| Formula | Symmetry | Case | Theory | Remark | Result | expt. |
|---|---|---|---|---|---|---|
| Cd3HgS3Se | Cm | - | HSE | - | computed widest DOS gap near the Fermi level E$_{F}$ 1.426 eV; computed E$_{LUMO}$ − E$_{HOMO}$ 1.426 eV | - |
| Al$_{5}$GaPAs$_{5}$ | Pmm2 | antimony substitutional on phosphorus (Sb$_{P}$), 1-in-4 replacement | evGW0@r²SCAN | - | computed widest DOS gap near the Fermi level E$_{F}$ 1.802 eV; computed E$_{LUMO}$ − E$_{HOMO}$ 1.802 eV | - |
| fergusonite NbYO$_{4}$ | C2/c | - | HSE | - | computed widest DOS gap near the Fermi level E$_{F}$ 5.231 eV; computed E$_{LUMO}$ − E$_{HOMO}$ 5.231 eV | band gap 4.1 eV (powder, absorption edge and luminescence excitation) |
| HfCs$_{2}$BrI$_{5}$ | I4mm | - | DSH | - | computed widest DOS gap near the Fermi level E$_{F}$ 4.213 eV; computed E$_{LUMO}$ − E$_{HOMO}$ 4.213 eV | - |
| Ba3MoO6 | P21/c | Cs substituting for Ba (6-fold site), 1 in 12 | DD-RSH-CAM | - | computed widest DOS gap near the Fermi level E$_{F}$ 1.653 eV; computed E$_{LUMO}$ − E$_{HOMO}$ 1.381 eV; total spin moment per cell 1 μ_B; largest local magnetic moment (spin contribution) 0.478 μ_B | - |
| ordered Hf$_{0.6}$Zr$_{0.4}$Se$_{2}$ | - | tin substitutional on zirconium (Sn$_{Zr}$) in a sheet, 1-in-4 replacement | HSEsol | - | computed widest DOS gap near the Fermi level E$_{F}$ 0.803 eV; computed E$_{LUMO}$ − E$_{HOMO}$ 0.803 eV | - |
| YFBr2 | - | Te substituting for Br in a sheet, 1 in 18 | LDA | doubtful | computed widest DOS gap near the Fermi level E$_{F}$ 2.024 eV | - |
| RbSbS$_{2}$ | P-1 | chlorine substitutional on sulfur (Cl$_{S}$) (site 1 of 4), 1-in-16 replacement | EV93 | - | computed widest DOS gap near the Fermi level E$_{F}$ 0.908 eV; computed E$_{LUMO}$ − E$_{HOMO}$ 0.908 eV | - |
| cubic In$_{2}$Ge$_{2}$O$_{7}$ | - | tungsten substitutional on germanium (W$_{Ge}$), 1-in-8 replacement | GGA-PBEsol | - | computed widest DOS gap near the Fermi level E$_{F}$ 1.193 eV; computed E$_{LUMO}$ − E$_{HOMO}$ 0.000 eV | undoped In2Ge2O7 (C2/m): band gap 4.43 eV |
| In7P3As4 | R3 | Te substituting for As (site 2 of 2), 1 in 8 | r²SCAN+D3(BJ)-ATM | - | computed widest DOS gap near the Fermi level E$_{F}$ 0.384 eV; computed E$_{LUMO}$ − E$_{HOMO}$ 0.000 eV | - |
| hexagonal La$_{2}$O$_{3}$ | P-3m1 | germanium substitutional on oxygen (Ge$_{O}$) (6-fold site), 1-in-18 replacement | BLYP | - | computed widest DOS gap near the Fermi level E$_{F}$ 1.244 eV; computed E$_{LUMO}$ − E$_{HOMO}$ 0.000 eV | undoped La2O3 (P-3m1): band gap 5.9 eV |
| stannite SnCu$_{2}$BeS$_{4}$ | - | phosphorus substitutional on sulfur (P$_{S}$), 1-in-16 replacement | HSE | - | computed widest DOS gap near the Fermi level E$_{F}$ 0.755 eV; computed E$_{LUMO}$ − E$_{HOMO}$ 0.000 eV | - |
| Zn$_{3}$Be$_{2}$SSe$_{4}$ | I-4m2 | arsenic substitutional on sulfur (As$_{S}$), 1-in-5 replacement | HISS | - | computed widest DOS gap near the Fermi level E$_{F}$ 1.830 eV; computed E$_{LUMO}$ − E$_{HOMO}$ 1.220 eV; total spin moment per cell 1 μ_B; largest local magnetic moment (spin contribution) 0.331 μ_B | - |
| Rb2CdSe2O6 | R-3m | P substituting for O, 1 in 24 | GGA-PBEsol | - | computed widest DOS gap near the Fermi level E$_{F}$ 2.158 eV; computed E$_{LUMO}$ − E$_{HOMO}$ 0.441 eV | undoped Rb2CdSe2O6 (R-3m): band gap 4.75 eV (powder, UV-vis diffuse reflectance) |
| Sb4SeTe5 | R3m | Ge substituting for Sb (site 2 of 4), 1 in 16 | HSE06+D3(BJ) | - | computed widest DOS gap near the Fermi level E$_{F}$ 0.476 eV; computed E$_{LUMO}$ − E$_{HOMO}$ 0.000 eV | - |
| Na$_{2}$HSI | P2$_{1}$/m | neutral vacant iodine site (Va$_{I}$), 40-atom simulation cell | PBE0 | doubtful: a hybrid seldom loses a moment, so this one has probably kept a false state from its start | computed widest DOS gap near the Fermi level E$_{F}$ 3.832 eV; computed E$_{LUMO}$ − E$_{HOMO}$ 0.000 eV; total spin moment per cell 0.000 μ_B; largest local magnetic moment (spin contribution) 0.000 μ_B | - |
| Ca4Al6O13 | I-43m | Rh substituting for Al, 1 in 12 | HSE | doubtful | computed widest DOS gap near the Fermi level E$_{F}$ 2.532 eV | - |
| Al$_{7}$NAs$_{6}$ | R3 | neutral vacant aluminum site (Va$_{Al}$) (site 3 of 3), 42-atom simulation cell | HSE | doubtful: the step to a band edge, which was taken from another method's bands, may not hold here | computed widest DOS gap near the Fermi level E$_{F}$ 0.491 eV | - |
| ordered Hf$_{0.2}$Ti$_{0.8}$S$_{2}$ | P-3m1 | neutral vacant titanium site (Va$_{Ti}$) (site 1 of 2), 45-atom simulation cell | HSE06+D3(BJ) | - | computed widest DOS gap near the Fermi level E$_{F}$ 0.824 eV; computed E$_{LUMO}$ − E$_{HOMO}$ 0.824 eV | - |
| CrAsSe | P2$_{1}$3 | neutral vacant chromium site (Va$_{Cr}$), 24-atom simulation cell | r²SCAN+rVV10 | - | computed widest DOS gap near the Fermi level E$_{F}$ 0.554 eV; computed E$_{LUMO}$ − E$_{HOMO}$ 0.554 eV | - |
| chalcopyrite CdGeAs2 | I-42d | - | HSE | - | computed widest DOS gap near the Fermi level E$_{F}$ 0.506 eV; computed E$_{LUMO}$ − E$_{HOMO}$ 0.506 eV | band gap 0.53 eV |
| Ca$_{3}$SiO$_{5}$ | P6$_{3}$mc | - | r²SCAN | - | computed widest DOS gap near the Fermi level E$_{F}$ 3.374 eV; computed E$_{LUMO}$ − E$_{HOMO}$ 3.374 eV | - |
| GaAl3Sb4 | I-42m | neutral Sb vacancy, 32-atom cell | HSE | - | computed widest DOS gap near the Fermi level E$_{F}$ 0.273 eV; computed E$_{LUMO}$ − E$_{HOMO}$ 0.000 eV | - |
| Hf$_{3}$S$_{3}$Se$_{2}$Te | - | neutral antisite tellurium on the sulfur sublattice (Te$_{S}$) in a sheet, 36-atom simulation cell | HSE | - | computed widest DOS gap near the Fermi level E$_{F}$ 1.132 eV; computed E$_{LUMO}$ − E$_{HOMO}$ 1.132 eV | - |
| Bi$_{2}$MgBa$_{2}$ | Cmc2$_{1}$ | - | HSE | - | computed widest DOS gap near the Fermi level E$_{F}$ 0.947 eV; computed E$_{LUMO}$ − E$_{HOMO}$ 0.947 eV | - |
| Ga$_{4}$B$_{3}$P$_{7}$ | Cm | neutral vacant phosphorus site (Va$_{P}$) (site 2 of 7), 42-atom simulation cell | HSE | - | computed widest DOS gap near the Fermi level E$_{F}$ 0.249 eV; computed E$_{LUMO}$ − E$_{HOMO}$ 0.148 eV; total spin moment per cell 1 μ_B; largest local magnetic moment (spin contribution) 0.255 μ_B | - |
| ScSbO4 | P21/c | neutral O vacancy (next to 2 Sb and 1 Sc), 24-atom cell | GGA-PBEsol | - | computed widest DOS gap near the Fermi level E$_{F}$ 1.341 eV; computed E$_{LUMO}$ − E$_{HOMO}$ 1.341 eV | - |
| Ge$_{2}$Si | P31m | phosphorus substitutional on silicon (P$_{Si}$), 1-in-12 replacement | r²SCAN | - | computed widest DOS gap near the Fermi level E$_{F}$ 0.315 eV; computed E$_{LUMO}$ − E$_{HOMO}$ 0.000 eV | - |
| RuLi$_{3}$O$_{4}$ | P2/c | - | GW (G0W0 from r²SCAN) | - | computed widest DOS gap near the Fermi level E$_{F}$ 2.565 eV; computed E$_{LUMO}$ − E$_{HOMO}$ 2.565 eV | - |
| ordered Hg$_{0.6}$Zn$_{0.4}$Te | Cm | bismuth substitutional on tellurium (Bi$_{Te}$) (site 4 of 5), 1-in-15 replacement | HSE | - | computed widest DOS gap near the Fermi level E$_{F}$ 0.413 eV; computed E$_{LUMO}$ − E$_{HOMO}$ 0.000 eV | - |
| 2H-ZnSe | - | lead substitutional on zinc (Pb$_{Zn}$), 1-in-18 replacement | RS-DDH | - | computed widest DOS gap near the Fermi level E$_{F}$ 1.706 eV; computed E$_{LUMO}$ − E$_{HOMO}$ 1.706 eV | undoped ZnSe (wurtzite, P63mc): band gap 2.83 eV (300 K, direct) |
| Rb2MnSe2 | Ibam | K substituting for Rb, 1 in 12 | GGA-PBEsol | not the ground state | computed widest DOS gap near the Fermi level E$_{F}$ 0.921 eV; computed E$_{LUMO}$ − E$_{HOMO}$ 0.921 eV | - |